First-principles data

monoclinic ZrNb<sub>7</sub> (#10), -2.25% biaxial strain in the (100) plane, other dimensions held
functional: GFN1-xTB (tight binding)
remark: doubtful: it relaxed to a cell whose proportions differ from the given one's by over 8%
E(ε) − E(0): 15.11 meV atom⁻¹
direction-averaged in-plane stress σ<sub>ip</sub> (positive for tension): -6.990 GPa

trigonal YGe<sub>2</sub>InTe<sub>5</sub> (#156), -1% biaxial strain in the (0001) plane
functional: rev-vdW-DF2
E(ε) − E(0): 1.589 meV atom⁻¹
direction-averaged in-plane stress σ<sub>ip</sub> (positive for tension): -0.814 GPa

HgBiO2 (P63/mmc)
functional: MACE-MPA-0 (machine-learned potential)
remark: doubtful: it includes the strain energy of another functional's geometry
E<sub>f</sub>: -0.77 eV/atom

WSTe, atomically thin sheet, +0.5% biaxial strain in its plane
functional: DFT (PBE)
remark: doubtful
ionization energy: 4.27 eV

WReS<sub>2</sub>Se<sub>2</sub>, atomically thin sheet
functional: DFT (PBE)
remark: doubtful
ionization energy: 4.12 eV

fluorite ThO<sub>2</sub>, +1% biaxial strain in the (001) plane
functional: DFT (r2SCAN)
remark: without LO-TO splitting
highest phonon wavenumber at q = 0 (without LO–TO splitting): 456 cm^-1
measured: ThO2 (Fm-3m): highest zone-centre phonon = 466 cm⁻¹ (by Raman spectroscopy, on a single crystal)

BiVO4 (Cmmm)
functional: MACE-MPA-0 (machine-learned potential)
remark: doubtful: it relaxed to a cell whose proportions differ from the given one's by over 8%
VRH shear modulus G: 69.72 GPa
modulus of elasticity (Hill average): 183.2 GPa
ν<sub>VRH</sub>: 0.314
longitudinal wave velocity of the polycrystalline aggregate: 6.080 km s⁻¹
shear sound speed (polycrystalline): 3.169 km s⁻¹
Debye temperature derived from elastic moduli: 450.0 K

ZrTi3V2N6 (Pmm2), +1.6% biaxial strain in the (001) plane
functional: PET-MAD-S 1.6 (machine-learned potential)
mean atomic volume: 9.9 Å^3/atom

monoclinic Fe<sub>2</sub>CoPdNi<sub>4</sub> (#12), +1.5% uniaxial strain along [010]
functional: DFT (PBE)
mean atomic volume: 11.8 Å^3/atom

antiperovskite Mn3ZnC (Pm-3m)
functional: DFT (PBE)
calculated band gap E<sub>g</sub>: 0.00 eV

hexagonal In<sub>2</sub>NP (#187)
functional: DFT (LDA)
mean Fermi velocity ⟨v<sub>F</sub>⟩: 2.340 10⁵ m/s

Sc2InGaO6 (R3), -3% uniaxial strain along [0001]
functional: hybrid DFT (HSE06)
calculated band gap E<sub>g</sub>: 4.92 eV

Ti3Pt3GeSi2 (P-62m), +1% biaxial strain in the (0001) plane
functional: DFT (r2SCAN)
(0001) out-of-plane strain: -1.037 %

rhombohedral IrCo<sub>3</sub>Si<sub>4</sub> (#146), -3% biaxial strain in the (0001) plane, other dimensions held
functional: DFT (PBE)
E(ε) − E(0): 36.91 meV atom⁻¹
direction-averaged in-plane stress σ<sub>ip</sub> (positive for tension): -18.07 GPa

hexagonal LiCe<sub>2</sub>ZnIn<sub>2</sub> (#187)
functional: PET-OMat-S (machine-learned potential)
compression modulus: 48 GPa

cubic Ti<sub>5</sub>SiN<sub>8</sub> (#216)
functional: SevenNet-0+D3(BJ) (machine-learned potential)
E<sub>f</sub>: -1.45 eV/atom

monoclinic PbSnSTe (#11)
functional: MACE-MPA-0 (machine-learned potential)
mean atomic volume: 30.1 Å^3/atom

hexagonal BaCl<sub>2</sub> (#189), -1.5% uniaxial strain along [11-20]
functional: DFT (PBEsol)
mean atomic volume: 27.9 Å^3/atom
measured: unstrained BaCl2 (Fm-3m): volume = 32.95 Å³/atom (diffraction)

PbSe, atomically thin sheet, +2% biaxial strain in its plane
functional: GFN1-xTB (tight binding)
frequency of the lowest Γ-point optical mode (negative values denote imaginary frequencies): -35.80 cm^-1

corderoite (Hg3S2Cl2) (I213), at 2 GPa
functional: PET-OMAD-S (machine-learned potential)
remark: without LO-TO splitting
highest phonon wavenumber at q = 0 (without LO–TO splitting): 320 cm^-1

tetragonal Na<sub>2</sub>AgInP<sub>2</sub> (#115)
functional: DFT (PBE)
remark: doubtful
VRH shear modulus G: 14.30 GPa
modulus of elasticity (Hill average): 38.49 GPa
c<sub>11</sub>: 81.29 GPa
c<sub>12</sub>: 25.33 GPa
c<sub>13</sub>: 23.03 GPa
c<sub>33</sub>: 71.25 GPa

LiSi2C4 (Amm2)
functional: DFT (PBEsol)
remark: doubtful: it includes the strain energy of another functional's geometry
E<sub>f</sub>: 0.43 eV/atom

orthorhombic W<sub>2</sub>CrMoO<sub>12</sub> (#44), at 4 GPa
functional: DFT (PBEsol)
lattice parameter a: 7.330 angstrom
b lattice parameter: 7.354 angstrom
c-axis lattice parameter: 7.834 angstrom
density: 5.565 g/cm3
nearest-neighbor distance averaged over all atoms: 1.768 angstrom
minimum first-shell distance around Mo: 1.741 angstrom

tetragonal RbAlH<sub>4</sub> (#119)
functional: DFT (PBE)
lattice parameter a: 7.062 angstrom
c-axis lattice parameter: 4.340 angstrom
density: 1.787 g/cm3
nearest-neighbor distance averaged over all atoms: 1.857 angstrom